First-principles data

| Crystal | Space group | System | Theory | Remark | Result | measured |
|---|---|---|---|---|---|---|
| IrCo2Al4 | #166 | - | PET-OMat-S (machine-learned potential) | - | lowest Γ-point phonon frequency excluding acoustic modes (imaginary reported as negative) 147.9 cm⁻¹ | - |
| Rb3NiO2 | #92 | point defect V_Rb^{0} (4-fold site), 24-atom host supercell | GAM | - | net μ_spin per cell 5.001 μ_B; maximum site-projected spin moment 0.966 μ_B | - |
| Mo3MnGa2C2 | #156 | (11-20) facet, slab thickness = 4.5 Å | DFT (PBEsol) | - | density of electronic states g(E) within roughly 0.2 eV on either side of the Fermi level 0.734 states/eV per atom; spin polarization near the Fermi level -12.38 %; maximum site-projected spin moment 2.527 μ_B | - |
| Ru2Co3 | - | (001)-oriented slab, film thickness ~13 Å, {110}-oriented with respect to the parent cubic axes | v2-sregTM | - | density of electronic states g(E) within roughly 0.2 eV on either side of the Fermi level 1.429 states/eV per atom; spin polarization near the Fermi level -22.32 %; maximum site-projected spin moment 1.681 μ_B | - |
| Ba2GaSn6 | Fm-3m | Si substituting for Ga, 1 in 4 | r2SCAN+SOC | - | ΔE_sub 1.0 eV | - |
| rutile TiO2 | #136 | - | r2SCAN meta-GGA | - | volume per atom 10 Å³ per atom | volume 10.41 Å³/atom (diffraction) |
| Ta2Co3Sn | #194 | - | DFT (PBEsol) | - | volume per atom 14 Å³ per atom | - |
| CeOsSi3 | #107 | (100) facet, slab thickness = 10.4 Å | DFT (PBEsol) | - | density of electronic states g(E) within roughly 0.2 eV on either side of the Fermi level 1.288 states/eV per atom | - |
| TiPt2Cu | #123 | - | HSE06 hybrid DFT | - | computed electronic band gap 0.0 eV | - |
| PdPtGe | P63mc | (10-10) surface, 10.6 Å film | HSE06 hybrid DFT | - | computed electronic band gap 0.0 eV | - |
| BaPtAuBiSb | #11 | (010) facet, slab thickness = 4.8 Å | DFT (PBEsol) | - | computed electronic band gap 0.0 eV | - |
| TaNbN2 | #156 | point defect Ti_Nb (site 4 of 4), x_Ti = 8.33% | r2SCAN meta-GGA | - | unit-cell parameter a 2.958 Å; c-axis lattice parameter 22.33 Å; average distance from the dopant site to its 6 nearest neighbors 2.189 Å; atomic volume change ΔΩ/Ω0 -0.452 % | - |
| Ga2B5P6Sb | #160 | point defect Ga_B^{0} (site 1 of 5), 42 atoms per supercell, pure elements as reference | DFT-LDA | doubtful: it includes the strain energy of another functional's geometry | defect formation enthalpy ΔHf -0.5 eV | - |
| La2PdGe2 | #12 | (010) facet, slab thickness = 8.8 Å | vdW-DF3-opt1 | - | E_vac − EF 3.4 eV | - |
| LaCoC2 | #38 | point defect Ni_Co, substitution level 1/8 | PET-OMat-S (machine-learned potential) | - | ΔE_sub -0.1 eV | - |
| Zr2Sn3S3Se7 | #8 | isolated sheet, 2 monolayers | rVV10 | - | cleavage energy 0.4 J/m² | - |
| Ba2CdH6 | #139 | point defect Zn_Cd, substitution level 1/5 | DFT (PBEsol) | - | ΔE_sub -0.4 eV | - |
| MgTi4InC2 | #187 | point defect Pb_Mg, substitution level 1/4 | r2SCAN meta-GGA | - | unit-cell parameter a 3.122 Å; c-axis lattice parameter 14.39 Å; average distance from the dopant site to its 12 nearest neighbors 3.118 Å; atomic volume change ΔΩ/Ω0 -0.578 % | - |
| Ga7AlAs7Sb | R3m | neutral Sb-on-As antisite (site 3 of 7), 48-atom cell, from the pure elements | DFT (PBEsol) | - | defect formation enthalpy ΔHf 0.7 eV | - |
| YSeF | #194 | (11-20) facet, slab thickness = 7.9 Å | rev-vdW-DF2 | - | electron affinity χ 3.7 eV | - |
| Ba2Li2HfS5 | #12 | - | HSE06 hybrid DFT | - | computed electronic band gap 1.9 eV | - |
| HfCoZn | #11 | - | MS-PBEl | - | computed electronic band gap 0.0 eV | - |
| As2Se3 | #12 | point defect Ti_As (3-fold site), substitution level 1/12 | r2SCAN meta-GGA | - | net μ_spin per cell 1 μ_B; maximum site-projected spin moment 0.777 μ_B | - |
| Sr2AuGe3 | #69 | point defect V_Ge^{0} (site 2 of 2), 24 atoms per supercell, pure elements as reference | optB88-vdW | doubtful: it includes the strain energy of another functional's geometry | defect formation enthalpy ΔHf 1.2 eV | - |